Simulation summary

Calculations on TaVB4 in Pmma with r²SCAN yield a bulk modulus B of 303 GPa.

With PET-OMat-S (machine-learned potential), we obtain for TiV3Mn4 in C2/m a bulk modulus B of 206 GPa.

Calculations on SrRuO3 in P21/m with r²SCAN yield a bulk modulus B of 142 GPa. In the lab, SrRuO3 (Pnma) shows a bulk modulus of 171.7 GPa (polycrystal, 97% dense, ultrasonic pulse-echo).

With Stillinger-Weber (force field), we obtain for ordered Cd0.6Hg0.4Se0.2Te0.8 in R3m a bulk modulus B of 44 GPa.

With PET-MAD-S 1.6 (machine-learned potential), we obtain for InAg5F8 in C2/m (remark: doubtful: it relaxed to a cell whose proportions differ from the given one's by over 8%) a bulk modulus B of 51 GPa.

Calculations on PtTa8 in I4/mmm with EAM (force field) yield a bulk modulus B of 191 GPa.

Calculations on Ca2Sr2SiGe in P-4m2 with PET-MAD-S 1.6 (machine-learned potential) yield a bulk modulus B of 34 GPa.

Calculations on TiCoRuNb in F-43m with PBEsol (remark: not the ground state) yield a bulk modulus B of 218 GPa.